| formula | symmetry | case | method | remark | result | lab value |
|---|---|---|---|---|---|---|
| HfSnO4 | Cm | - | HSE06@PBE | - | computed minimum direct band gap 4.643 eV | - |
| WPCl | P-6m2 | - | PBE+D3(BJ) | - | average DOS within approximately ±0.2 eV of the Fermi level 0.650 states/eV per atom | - |
| CaZn3O4 | Pm | - | revPBE+D3(BJ) | doubtful: it includes the strain energy of another functional's geometry | E_f -1.69 eV/atom | - |
| Cd2Zn3Se4Te | Imm2 | -3% biaxial strain in the (001) plane | revPBE | - | volume per atom 28.0 Å^3/atom | - |
| InBi | P4/nmm | - | GGA-PBEsol | - | ρ0λ along c 35.71 10⁻¹⁶ Ω m² | - |
| PtAgCu3 | Cm | +2.25% shear strain between [010] and [001] | GGA-PBE | - | average DOS within approximately ±0.2 eV of the Fermi level 0.337 states/eV per atom; total energy per atom referenced to zero strain 1.084 meV/atom; shear stress σs 1.130 GPa | - |
| K5Fe2MnO6 | I-42d | - | PBE+U | - | max. atomic spin moment ms 4.310 μB | - |
| LaSH | P4/nmm | - | SevenNet-0 (machine-learned potential) | - | bulk modulus B0 82 GPa | - |
| B2 NiAl | - | +1.5% biaxial strain in the (111) plane, other dimensions held | GGA-PBE | - | mean distance to the closest neighbouring atom 2.504 Å; shortest Ni–X distance (X in the first shell) 2.504 Å; maximum distance from Ni to its first-shell neighbors 2.538 Å | - |
| TaMoS3Se | P3m1 | - | PBE+D3(BJ) | - | cell length a 3.257 Å; c-axis length 12.20 Å; ρ_calc 6.696 g/cm3; mean distance to the closest neighbouring atom 2.455 Å | - |
| TiMoIr3Co3 | P-4m2 | - | MACE-MPA-0 (machine-learned potential) | - | E_f -0.32 eV/atom | - |
| ordered Mg2Ge0.5Si0.5O4 | P3m1 | +1.5% biaxial strain in the (0001) plane | HSE06@PBE | - | computed minimum direct band gap 5.505 eV | - |
| Ga5AlN3Sb3 | Pm | +1% biaxial strain in the (010) plane | GGA-PBE | - | cell length a 7.918 Å; lattice parameter b 3.256 Å; c-axis length 10.92 Å; ρ_calc 4.657 g/cm3; mean distance to the closest neighbouring atom 2.181 Å; shortest Al–X distance (X in the first shell) 1.844 Å | - |
| Sc2Cl3Br3 | R3 | - | SevenNet-0+D3(BJ) (machine-learned potential) | without LO-TO splitting | maximum zone-center phonon frequency (no LO-TO splitting) 284 cm-1 | - |
| cassiterite (SnO2) | - | -1.5% biaxial strain in the (001) plane | GGA-PBE | doubtful | wavenumber of the lowest-lying optical phonon at the Brillouin zone centre (negative if imaginary) 89.01 cm-1 | - |
| ordered Hf0.4Zr0.4Ti0.2O2 | R-3m | - | GGA-PBEsol | - | E_f -3.35 eV/atom | - |
| matlockite PbFCl | - | - | GGA-PBE | doubtful | hole conductivity effective mass (directional harmonic mean) 1.515 m_e | - |
| InBiPBr | - | sheet, +1% biaxial strain in its plane | MACE-MPA-0 (machine-learned potential) | - | total energy per atom referenced to zero strain 0.818 meV/atom; avg. in-plane σ2D (tension > 0) 0.358 N/m | - |
| alpha-quartz SiO2 | - | +0.75% uniaxial strain along [0001] | HSE06@PBE | - | computed minimum direct band gap 7.951 eV | unstrained SiO2 (P42/mnm): optical gap 8.75 eV (single crystal, 290 K, optical absorption threshold) |
| ordered Sn0.25Si0.75O2 | C2/m | +0.5% biaxial strain in the (100) plane | r²SCAN | - | cell length a 8.518 Å; lattice parameter b 5.694 Å; c-axis length 4.368 Å; ρ_calc 5.190 g/cm3; mean distance to the closest neighbouring atom 1.808 Å; shortest Si–X distance (X in the first shell) 1.764 Å | - |
| ErTlSe2 | R-3m | - | GGA-PBEsol | - | net magnetic moment μ 0.70 Bohr magnetons per atom | - |
| Lu2CoGa8 | P4/mmm | - | PET-OMat-S (machine-learned potential) | - | E_f -0.44 eV/atom | - |
| LaHg2 | P6/mmm | - | r²SCAN | without LO-TO splitting | maximum zone-center phonon frequency (no LO-TO splitting) 116 cm-1 | - |
| YNbCoAu | Amm2 | +0.75% uniaxial strain along [001] | GGA-PBEsol | - | average DOS within approximately ±0.2 eV of the Fermi level 0.517 states/eV per atom; average Fermi velocity 3.460 10⁵ m/s; total energy per atom referenced to zero strain 0.105 meV/atom; tension-positive uniaxial stress 0.323 GPa | - |
| TlAs | Pm-3m | - | PBEsol+SOC | - | volume per atom 23.1 Å^3/atom | - |
| Zn4Sb2S | P4/mmm | - | PET-MAD-S 1.6 (machine-learned potential) | - | bulk modulus B0 61 GPa | - |
| CoCu2Ni | Cmmm | - | EAM (force field) | - | volume per atom 11.4 Å^3/atom | - |
| ordered Sc0.5Al0.5N | R-3m | +1% biaxial strain in the (0001) plane | DFT-LDA | - | CBM effective mass 0.33 m_e | - |
| HfMoTe4 | - | sheet, -0.8% biaxial strain in its plane | HSE | - | computed VBM–CBM gap 0.00 eV | - |
| Al5PSb4 | R3m | - | PET-OMAD-S (machine-learned potential) | - | wavenumber of the lowest-lying optical phonon at the Brillouin zone centre (negative if imaginary) 37.50 cm-1 | - |
| HfPtSi | F-43m | - | optB88-vdW | - | CBM effective mass 1.08 m_e | - |
| MgY2Se4 | P-6m2 | - | HSE | - | computed VBM–CBM gap 2.39 eV | - |